Formula & Space group & Case & Theory & Remark & Result & experimental value \\
\hline
monoclinic W$_2$Nb$_2$SSe$_7$ & No. 6 & -2% biaxial strain parallel to (001) & GFN1-xTB (tight binding) & - & volume 17.3 Å^3/atom & - \\
19H-SiC & P3m1 & +1% biaxial strain in the (10-10) plane & Vashishta (force field) & - & volume 10.4 Å^3/atom & unstrained SiC (P3m1): volume = 10.34 Å³/atom (diffraction) \\
rhombohedral Ru$_2$BiAsO$_6$ & No. 146 & -0.5% biaxial strain parallel to (0001) & DFT-PBEsol & - & lattice constant a 5.598 Å; unit-cell edge length c 12.72 Å; density ρ 8.400 g/cm^3; average nearest-neighbor distance 2.033 Å; shortest center-to-vertex distance in the As coordination polyhedron 2.002 Å; largest As–ligand distance in the first coordination shell 2.002 Å & - \\
tetragonal Nb$_5$Ge$_3$ & - & -4.5% biaxial (110) strain at constant perpendicular cell length & CHGNet 0.3.0 (machine-learned potential) & - & strain-induced change in total energy 84.46 meV atom⁻¹; ⟨σ$_∥$⟩ (tension positive) -20.80 GPa & - \\
orthorhombic iron tantalum oxide (FeTaO$_4$) & No. 65 & - & DFT-HSE06 & not the ground state & largest local magnetic moment (spin contribution) 4.257 μB & FeTaO4 (P42/mnm): ordered moment = 2.96 μB (for Fe, 77 K) \\
orthorhombic MgAl$_3$ intermetallic & No. 65 & - & DFT-PBEsol & - & volume 17.5 Å^3/atom & - \\
In2Ga3AlSb6 & P3m1 & - & WC & - & computed bandgap 0.00 eV & - \\
orthorhombic MnFePtPd$_5$ intermetallic & No. 47 & - & MACE-MPA-0 (machine-learned potential) & - & volume 15.1 Å^3/atom & - \\
tetragonal lithium indium telluride (LiInTe$_2$) & No. 115 & - & DFT-PBE & - & electron effective mass m* 0.13 m₀ & - \\
orthorhombic cesium lithium tantalum oxide (CsLiTa$_2$O$_6$) & No. 38 & - & WC & - & directionally averaged hole effective mass (harmonic mean) 1.692 m₀ & - \\
tetragonal ReGa$_3$ intermetallic & No. 136 & - & DFT-PBE & - & density of electronic states g(E) within roughly 0.4 eV on either side of the Fermi level 0.497 states/eV per atom & - \\
trigonal SiH & No. 164 & - & DFT-r2SCAN & - & computed bandgap 2.19 eV & - \\
tetragonal CoPd$_3$ intermetallic & No. 123 & at a pressure of 16 GPa & DFT-PBEsol & - & volume 12.8 Å^3/atom & - \\
monoclinic Mo$_4$SSe$_7$ & No. 8 & +0.8% biaxial strain parallel to (100) & PBE+D3(BJ) & - & directionally averaged hole effective mass (harmonic mean) 0.852 m₀; strain-induced change in total energy 1.588 meV atom⁻¹; ⟨σ$_∥$⟩ (tension positive) 1.766 GPa & - \\
tetragonal strontium calcium zirconium oxide (SrCaZr$_2$O$_6$) & No. 99 & - & MACE-MPA-0+D3(BJ) (machine-learned potential) & without LO-TO splitting & highest phonon wavenumber at q = 0 (without LO–TO splitting) 781 cm^-1 & - \\
monoclinic hafnium tungsten oxide (HfWO$_5$) & No. 12 & ordered Cm structure with 86% unlike-atom pairs & DFT-PBE & doubtful: it includes the strain energy of another functional's geometry & E$_{form}$ -2.69 eV/atom & - \\
hexagonal Ru$_3$Hf$_3$As$_2$P & No. 174 & -1.5% biaxial strain parallel to (11-20) & PET-MAD-S 1.6 (machine-learned potential) & - & strain-induced change in total energy 7.419 meV atom⁻¹; ⟨σ$_∥$⟩ (tension positive) -5.190 GPa & - \\
HfO2 & P42/nmc & +1.5% biaxial strain in the (001) plane & AM05 & - & electron effective mass m* 0.73 m₀ & - \\
Ga3AlAs4 & I-42m & +2% uniaxial strain along [100] & rev-vdW-DF2 & - & directionally averaged hole effective mass (harmonic mean) 0.092 m₀ & - \\
Hf2SnSiO8 & I-4m2 & - & PBE0 & - & computed minimum vertical band gap 6.221 eV & - \\
monoclinic In$_3$P$_2$As & No. 8 & - & PET-OMat-S+D3(BJ) (machine-learned potential) & - & lowest optical-branch frequency at the BZ center (negative for an imaginary mode) 43.22 cm^-1 & - \\
trigonal magnesium zinc oxide (MgZn$_2$O$_3$) & No. 156 & ordered P3m1 structure with 17% unlike-atom pairs & DFT-PBEsol & - & volume 11.9 Å^3/atom & - \\
MoCoCu2 & Amm2 & - & DFT-PBE & - & volume 12.6 Å^3/atom & - \\
orthorhombic tantalum aluminum boride (TaAlB$_4$) & No. 47 & - & MACE-MPA-0 (machine-learned potential) & without LO-TO splitting & highest phonon wavenumber at q = 0 (without LO–TO splitting) 815 cm^-1 & - \\
cubic CuPdNiZn intermetallic & No. 216 & - & DFT-PBEsol & - & average electron speed at the Fermi level 6.829 10⁵ m/s & - \\
rhombohedral nickel hafnium tin oxide (Ni$_2$HfSnO$_6$) & No. 146 & - & DFT-PBE & - & volume 11.5 Å^3/atom & - \\
α-MgSO$_4$ & - & - & SCAN & - & directionally averaged hole effective mass (harmonic mean) 2.119 m₀ & - \\
cubic gallium aluminum nitride (GaAl$_3$N$_4$) & No. 215 & +5.4% [001]/[110] shear strain & CHGNet 0.3.0 (machine-learned potential) & without LO-TO splitting & highest phonon wavenumber at q = 0 (without LO–TO splitting) 641 cm^-1 & - \\
tetragonal Mg$_4$SeTe$_3$ & No. 121 & - & DFT-PBEsol & - & electron effective mass m* 0.19 m₀ & - \\
tapiolite-(Mn) (Ta$_2$MnO$_6$) & - & lattice fixed to that of MgTa$_2$O$_6$ & DFT-PBEsol & - & average nearest-neighbor distance 1.990 Å; ⟨d⟩ from the Mn site to its 6 NNs 2.107 Å & - \\
hexagonal CrTe & - & +2% biaxial strain parallel to (0001) & DFT-PBEsol & not the ground state & computed bandgap 0.00 eV & unstrained CrTe (B8_1 (NiAs type), P63/mmc): band gap = 0 eV (metallic, no gap) \\
trigonal Zn$_2$Mg$_2$S$_3$Se & No. 156 & +1.6% biaxial (0001) strain at constant perpendicular cell length & DFT-PBEsol & without LO-TO splitting & highest phonon wavenumber at q = 0 (without LO–TO splitting) 362 cm^-1 & - \\